First-principles data

## rock-salt CaS (Fm-3m)
DFT (r2SCAN) results
gravimetric heat capacity (T = 300 K): 0.649 J/g·K

## MoNi$_4$ (I4/m)
DFT (r2SCAN) results
ρ(300 K): 33.0 μΩ-cm
experiment: resistivity = 48 μΩ cm (298 K)

## Ca$_2$BiScO$_6$ (P2$_1$/c), at 300 K
DFT (r2SCAN) results
wavenumber below which modes carry 50% of the heat in a polycrystal with 100 nm grains: 76 cm⁻¹
wavenumber below which modes carry 90% of the heat in a polycrystal with 100 nm grains: 255 cm⁻¹

## Ba$_2$CdAs$_2$ (Cmc2$_1$)
r²SCAN+rVV10 and r²SCAN results
remark: signs depend on the cell's orientation
e$_{15}$ component of the piezoelectric stress tensor: -0.07 C/m²
e$_{24}$ component of the piezoelectric stress tensor: -0.38 C/m²
e$_{31}$ component of the piezoelectric stress tensor: -0.01 C/m²
e$_{32}$ component of the piezoelectric stress tensor: -0.43 C/m²
e$_{33}$ component of the piezoelectric stress tensor: 0.51 C/m²

## orthorhombic ZnAg$_2$GeS$_4$ (#31)
DFT (r2SCAN) results
cell volume per atom: 21.5 A^3/atom

## BaLa2Se4 (Pnma), at 300 K
r²SCAN+rVV10 results
phonon thermal conductivity (κ$_{ph}$): 1.5 W m-1 K-1
monoisotopic lattice thermal conductivity: 1.5 W m-1 K-1
phonon thermal conductivity for a grain size of 100 nm: 1.2 W m-1 K-1
lattice component of thermal diffusivity: 1.1 mm²/s
C$_V$: 1.30 MJ/(m³ K)
specific-heat-weighted anharmonic phonon linewidth in percent of frequency: 1.4

## BiPdSe (P2$_1$3)
DFT (r2SCAN) results
rms electron speed at E$_F$: 0.38 ×10⁶ m/s
Allen–Dynes logarithmically averaged phonon energy: 12 meV
coupling-weighted RMS phonon energy: 15 meV
λ⟨ω²⟩: 86 meV²
median phonon energy weighted by α²F(ω)/ω: 14 meV
high-energy cut-off of the phonon spectrum: 21 meV

## CuAl$_2$CrTi$_2$S$_8$ (Cm)
r²SCAN+U and HSE06 results
remark: signs depend on the cell's orientation
piezoelectric strain coefficient d$_{31}$: 0.5 pC/N
piezoelectric strain coefficient d$_{32}$: 0.6 pC/N
piezoelectric strain coefficient d$_{33}$: -0.5 pC/N
piezoelectric strain coefficient d$_{35}$: 1.4 pC/N